Simulation summary

Task: estimate the HSE06 result for Cl₆NbV (space group No. 139) (remark: not the ground state).
Answer: energy of formation -1.43 eV per atom

Experimentally, AuCu (P4/mmm) has a volume of 14.39 Å³/atom (diffraction).
Q: What does HSE06 give for AuCu (space group No. 51)?
A: The volume is 14.8 Å³ per atom.

Q: What does HSE12s give for Hf₃N₄Nb (space group No. 187)?
A: The calculated band gap is 0.00 eV.

Task: estimate the PET-OMAD-S (machine-learned potential) result for CsKLi₂Te₄Zr (space group No. 3).
Answer: bulk modulus 13 GPa

Q: What does rVV10 give for MoO₂Cl₂ (molybdenum(VI) dichloride dioxide) (space group No. 9)?
A: The volume is 21.0 Å³ per atom.

Q: What does LAK give for In4GaAs5 (space group Imm2) (remark: doubtful: it includes the strain energy of another functional's geometry)?
A: The energy of formation is -0.44 eV per atom.

Task: estimate the PET-OMAD-S (machine-learned potential) result for H₆LaRh (space group No. 166) (remark: doubtful: it relaxed to a cell whose proportions differ from the given one's by over 8%).
Answer: elastic constant C44 35.99 GPa, Poisson's ratio (Hill average) 0.353, longitudinal speed of sound in a polycrystal 5.930 km/s, transverse speed of sound in a polycrystal 2.827 km/s and elastic Debye temperature 450.0 K

Experimentally, ZnGa2O4 (Fd-3m) has a refractive index of 1.91 (spectroscopic ellipsometry).
Task: estimate the HSE06+BSE result for cubic spinel zinc gallate.
Answer: refractive index at 589 nm with excitons 1.969

Task: estimate the GGA-PBEsol result for AgAlS₂ (silver aluminium sulfide) (space group No. 166).
Answer: lowest optical phonon at the zone centre (negative if imaginary) 67.38 cm⁻¹

Q: What does r²SCAN give for β-TaNO (space group P21/c) (-1% biaxial strain in the (001) plane)?
A: The longest distance from Ta to its first shell of neighbours is 2.171 Å and the strain normal to the (001) plane is 0.754 %.

Q: What does HISS give for Al₂MnTe₄ (space group No. 121) ([001]–[110] shear strain: +2.25%)?
A: The largest spin moment on one atom is 4.671 μB, the energy relative to the unstrained cell is 0.940 meV/atom and the shear stress is 0.420 GPa.

Task: estimate the SevenNet-0 (machine-learned potential) result for GaIr₂Zn (space group No. 123).
Answer: bulk modulus 224 GPa